Formula  Symmetry  Case  Theory  Remark  Average volume per atom [Å^3/atom]  lab value
ordered In0.75Al0.25Bi  #160  -  PET-OMat-S (machine-learned potential)  -  39  -
TaZr<sub>2</sub>MoP<sub>4</sub>  Pmm2  -  PET-OMat-S (machine-learned potential)  -  17  -
Ag<sub>2</sub>ZnSiO<sub>4</sub>  I-4  -  r²SCAN  -  13  Ag2ZnSiO4 (Pc): volume = 12.98 Å³/atom (diffraction)
La<sub>4</sub>Al<sub>3</sub>GaO<sub>12</sub>  P-1  -  SevenNet-0 (machine-learned potential)  -  11  -
Cu2SiS3  Imm2  -  GGA-PBEsol  -  17  -
Ge<sub>3</sub>Pb<sub>2</sub>C<sub>3</sub>  Fmm2  -  LDA  -  16  -
Al4N3Sb  Cm  -  PET-OMat-S (machine-learned potential)  -  15  -
Ru<sub>3</sub>IrGa<sub>4</sub>  Im-3m  -  GGA-PBEsol  -  13  -
Be<sub>2</sub>Zn<sub>2</sub>Te<sub>3</sub>S  Pm  -  r2SCAN+SOC  -  23  -
Ti<sub>3</sub>Pt<sub>3</sub>GeSi<sub>2</sub>  Imm2  -  rev-vdW-DF2  -  17  -
CdHg5Se2Te4  Cm  at 3 GPa  optB88-vdW  -  33  -
Be<sub>2</sub>Zn<sub>3</sub>S<sub>2</sub>Te<sub>3</sub>  R3m  -  PET-OMat-S (machine-learned potential)  -  23  -
Ba<sub>2</sub>MgH<sub>6</sub>  Fm-3m  -  GGA-PBEsol  -  14  -
Ag3K2RbSb2  R-3m, #166  -  LDA  -  29  -
MoMnIrNi  Pmmm  -  r²SCAN  doubtful  13  -
ZrNiSi  Imma  -  SCAN  -  14  -